Computed values

Pb$_2$CdSnSe$_4$ (R3m, rhombohedral) | MS-B86bl | calculated minimum vertical band gap: 0.409 eV
AsS (P63mc) | LDA | calculated band gap: 0.00 eV; vs measured: AsS (P21/c): band gap = 2.4 eV (single crystal, photoconductivity threshold)
MgZnSSe (Pm, monoclinic), -1.6% equibiaxial strain in (001) | PBEsol | volume: 22.1 Å³/atom
SrCaSn2O6 (P4/mmm) | r2SCAN | enthalpy of formation: -2.42 eV per atom
Ag5In3 (C2/m) | r2SCAN (remark: doubtful: the cells may differ in a second way, such as a distortion that only some of them made, so their differences needn't come from the stated change) | average distance from the In site to its 12 nearest neighbors: 3.053 Å
Tl2VSCl5 (I4mm), +3% biaxial strain in the (001) plane, other dimensions held | HSE06 | mean NN distance: 2.547 Å | distance from chlorine to the closest atom in its first coordination shell: 2.307 Å | longest Cl–neighbour distance in the first coordination sphere: 2.538 Å
SC16 GaAs (Pa-3) | MACE-MPA-0 (machine-learned potential) | enthalpy of formation: -0.22 eV per atom; vs measured: GaAs (F-43m): formation enthalpy = -17.7 kcal/mol, or -0.384 eV/atom (298 K)
BaS (P6$_3$/mmc, hexagonal) | r²SCANh | volume: 32.5 Å³/atom; vs measured: BaS (Fm-3m): volume = 32.58 Å³/atom (diffraction)
TaS$_2$ (R-3m, rhombohedral) | LDA | density of states within about 0.2 eV of the Fermi energy: 0.549 states/eV per atom
C$_5$FeSe$_5$ (C2/c, monoclinic) | rVV10 | electron effective mass m*: 2.81 m0
VCo$_2$Ga (P4/mmm, tetragonal), ordered, space group P4/mmm, 33% unlike pairs | PBEsol (remark: doubtful) | energy difference ΔE with respect to the Fm-3m ordered configuration: 68.92 meV atom⁻¹
In$_2$AlP$_3$ (I4/mmm, tetragonal) | LDA | volume: 18.7 Å³/atom
MoIrCo$_3$Ni$_3$ (P-4m2, tetragonal) | WC | density of states within about 0.2 eV of the Fermi energy: 1.243 states/eV per atom | electron spin polarization in an energy window around E$_F$: -17.26 % | max. atomic spin moment m$_s$: 0.863 μ_B
BiSbTe$_3$, two-dimensional crystal, uniaxial strain of +4% parallel to the shortest primitive vector | LDA | VBM depth below vacuum: 5.36 eV
C$_4$H$_{12}$Br$_4$FeAs (F-43m, cubic) | r²SCAN+rVV10 | hole effective mass m$_h$* harmonically averaged over directions: 1.141 m0 | max. atomic spin moment m$_s$: 3.859 μ_B
Co$_3$NiCu$_2$ (P4mm, tetragonal) | PBEsol+DMFT | largest lasting magnetic moment of any d shell in the paramagnetic regime: 1.054 μ_B | maximum instantaneous local moment of a d shell: 1.652 μ_B | quasiparticle mass enhancement: 2.439
SnHg$_2$ZnTe$_4$ (R3m, rhombohedral) | PET-MAD-S 1.6 (machine-learned potential) (remark: without LO-TO splitting) | ω$_{max}$(Γ): 158 cm⁻¹
Ir$_3$Te$_2$ (R32, rhombohedral) | HSE06 (remark: doubtful: it includes the strain energy of another functional's geometry) | enthalpy of formation: 0.04 eV per atom
NaCdI$_3$ (R-3, rhombohedral), +2% equibiaxial strain in (0001) | PBEsol | volume: 36.3 Å³/atom
LiAg$_2$NbSe$_4$ (P-42m, tetragonal) | AM05 (remark: without LO-TO splitting) | ω$_{max}$(Γ): 408 cm⁻¹
Ta2CrCo (P4/mmm) | PBEsol | Θ$_D$ (elastic): 319.4 K
In$_4$Al$_2$P$_3$Sb$_2$As (R3, rhombohedral) | HSE06 | volume: 27.0 Å³/atom
W$_2$Mo$_2$SeTe$_7$ (P3m1, trigonal), under uniaxial strain of +2% in the [1-100] direction, other dimensions fixed | GLLB-SC | electron effective mass m*: 0.70 m0
MoSn$_2$ (Fddd, orthorhombic) | PBEsol | bulk modulus K: 130 GPa
BaAu (Pm-3m, cubic) | PBEsol | bulk modulus K: 40 GPa
SrAg$_2$Te$_2$ (C2/c, monoclinic) | HSE06 | shortest Ag–X distance (X any atom): 2.739 Å
Cu$_4$Hg$_2$SnGeSe$_8$ (Amm2, orthorhombic) | r²SCANh | calculated band gap: 0.30 eV
face-centered cubic Li | WC | density of states within about 0.2 eV of the Fermi energy: 0.499 states/eV per atom | Fermi velocity averaged over the Fermi surface: 7.996 10⁵ m/s | Voigt–Reuss–Hill shear modulus: 5.55 GPa | Young's modulus (Voigt–Reuss–Hill average): 14.63 GPa | energy relative to the body-centred cubic (bcc) structure: -2.90 meV atom⁻¹ | ν (Hill average): 0.318; vs measured: Li (Im-3m): shear modulus = 4.22 GPa; Li (bcc, Im-3m): Young's modulus = 11.7 GPa, Poisson's ratio = 0.36 (polycrystal, derived from measured elastic moduli)
α-NbO$_2$ (I4$_1$/a, tetragonal) | PBEsol | calculated band gap: 0.40 eV; vs measured: band gap = 0.88 eV
La2Ru2CPb2 (C2/m), at 1 GPa | r2SCAN | density of states within about 0.2 eV of the Fermi energy: 0.514 states/eV per atom
3R-MoS$_2$ (R3m, rhombohedral), +3% [1-100]/[0001] shear strain | non-SCC DFTB+LJ (tight binding) | hole effective mass m$_h$* harmonically averaged over directions: 0.741 m0; vs measured: unstrained MoS2 (2H, P63/mmc): hole mass = 0.8 m_e (in the basal plane, 20 K, ARPES)
CuGaO$_2$ (C2, monoclinic) | PBEsol | enthalpy of formation: -1.25 eV per atom